Compound & Space group & System & Theory & Remark & Volume [Å³ per atom] & observed \\
\hline
Pd$_{3}$S & Cmcm & -3% [100] uniaxial strain & HISS & - & 15.6 & - \\
Mg$_{2}$Ni & I4/mcm & - & DFT-PBEsol & - & 16.7 & Mg2Ni (P6222): volume = 17.25 Å³/atom (diffraction) \\
Co$_{2}$Ag$_{3}$Al$_{2}$ & C2/m & -0.8% (001) biaxial strain & DFT-PBEsol & - & 13.9 & - \\
ZrTi$_{2}$MoN$_{4}$ & R3m & - & DFT-r2SCAN & - & 10.3 & - \\
Ca$_{6}$Cd$_{2}$N & Fm$\bar{3}$m & -1% (111) biaxial strain & MACE-MPA-0 (machine-learned potential) & - & 28.4 & - \\
paramontroseite VO2 & Pnma & -0.8% biaxial strain in the (010) plane & DFT-PBEsol & - & 10.3 & unstrained VO2 (Pnma): volume = 11.21 Å³/atom (diffraction) \\
ZnGeO3 & R-3c & - & DFT-HSE06 & - & 9.4 & - \\
KCdCO$_{3}$H & P$\bar{6}$m2 & - & SevenNet-l3i5+D3(BJ) (machine-learned potential) & - & 13.6 & - \\
C19Cr2Fe3O19Sb2 & P-1 & - & r²SCAN+rVV10 & - & 15.2 & volume = 16.67 Å³/atom (293 K, diffraction) \\
PuAu$_{5}$ & P6/mmm & - & DFT-HSE06 & doubtful: the cell may not be fully relaxed & 20.9 & - \\
Al$_{5}$P$_{2}$AsSb$_{2}$ & R3m & R3m-ordered, unlike-pair fraction 43% & DFT-PBEsol & - & 24.3 & - \\
FeRuGa & Amm2 & - & DFT-PBEsol & - & 12.5 & - \\
Ba$_{2}$IrCuO$_{6}$ & I4/m & +1% (100) biaxial strain & MACE-MPA-0 (machine-learned potential) & - & 14.2 & - \\
Mn8N & Fm-3m & - & DFT-r2SCAN & doubtful & 12.9 & - \\
Rb2MnI6 & Fm-3m & - & MS1 & - & 42.6 & - \\
In$_{2}$Ga$_{2}$Te$_{3}$S & Fmm2 & - & DFT-PBEsol & - & 27.0 & - \\